With PBE, we obtain for orthorhombic ordered Sn0.5Ge0.5Te in Pmn2_1 (remark: doubtful: it includes the strain energy of another functional's geometry) a formation energy from the elements of -0.1 eV per atom.
With PBEsol, we obtain for YBaCuMnO5 in P4mm a formation energy from the elements of -2.3 eV per atom.
In the lab, NbOBr3 (phase not stated) shows a formation enthalpy of -179.3 kcal/mol (298 K). Calculations on monoclinic NbOBr3 in C2/m with r2SCAN (remark: doubtful: it includes the strain energy of another functional's geometry) yield a formation energy from the elements of -1.7 eV per atom.
Experiment gives CsPbI3 (Pnma) a formation enthalpy of -538.9 kJ/mol (solution calorimetry in DMSO). Calculations on α-CsPbI3 in Pm-3m with PBEsol yield a formation energy from the elements of -1.2 eV per atom.
Calculations on trigonal WHfS3Se in P3m1 with PBE+D3(BJ) yield a formation energy from the elements of -1.0 eV per atom.
Calculations on rhombohedral Li2NbOsO6 in R3 with PBEsol (remark: doubtful: it includes the strain energy of another functional's geometry) yield a formation energy from the elements of -2.0 eV per atom.
Measurements on TaN (phase not stated) find a formation enthalpy of -59 kcal/mol (298 K). Calculations on WC-type TaN with MACE-MPA-0 (machine-learned potential) yield a formation energy from the elements of -1.1 eV per atom.
With PBEsol, we obtain for monoclinic Ag3Cu3Sn2 in Pm a formation energy from the elements of 0.0 eV per atom.
Calculations on tetragonal Cd3SSe2 in I4/mmm with PET-OMat-S (machine-learned potential) yield a formation energy from the elements of -0.5 eV per atom.
Calculations on orthorhombic PbGeO2S2 in Cmmm with PBE+D3 (remark: doubtful: it includes the strain energy of another functional's geometry) yield a formation energy from the elements of -0.5 eV per atom.
Calculations on SnPbBr4 in P2/m with r2SCAN (remark: doubtful: it includes the strain energy of another functional's geometry) yield a formation energy from the elements of -1.0 eV per atom.
Calculations on trigonal ordered Hg0.5Zn0.5S in P3m1 with PBE+D3 (remark: doubtful: it includes the strain energy of another functional's geometry) yield a formation energy from the elements of -0.5 eV per atom.
Calculations on orthorhombic ordered Sn0.25Ge0.5Si0.25O2 in Cmm2 with MACE-MPA-0+D3(BJ) (machine-learned potential) yield a formation energy from the elements of -2.1 eV per atom.
With PBE+D3, we obtain for orthorhombic ordered In0.5Al0.5Sb in Pmc2_1 (remark: doubtful: it includes the strain energy of another functional's geometry) a formation energy from the elements of -0.3 eV per atom.
With PBE, we obtain for rhombohedral SrMgSe2 in R-3m a formation energy from the elements of -1.6 eV per atom.
With vdW-DF2, we obtain for YScN2 in P4/mmm a formation energy from the elements of -2.1 eV per atom.
With LDA, we obtain for trigonal Ge4Si3C in P3m1 (remark: doubtful: it includes the strain energy of another functional's geometry) a formation energy from the elements of 0.3 eV per atom.
With PBE+U, we obtain for rhombohedral Na2NiSe2O6 in R-3m a formation energy from the elements of -1.5 eV per atom.
Calculations on cubic SrSn3Te4 in Pm-3m with SevenNet-0 (machine-learned potential) yield a formation energy from the elements of -0.7 eV per atom.
Calculations on B2NAs in P-6m2 with rev-vdW-DF2 yield a formation energy from the elements of 0.7 eV per atom.
With TPSS, we obtain for monoclinic W3GeSi5 in Cm (remark: doubtful: it includes the strain energy of another functional's geometry) a formation energy from the elements of -0.3 eV per atom.
Calculations on rhombohedral Sr2Hg4TlIn in R-3m with PET-OMAD-S (machine-learned potential) yield a formation energy from the elements of -0.4 eV per atom.
With r2SCAN, we obtain for orthorhombic ordered Sc0.5In0.5N in Pmn2_1 a formation energy from the elements of -1.0 eV per atom.
With PBEsol, we obtain for Nb6AlAs in Pm-3 a formation energy from the elements of -0.3 eV per atom.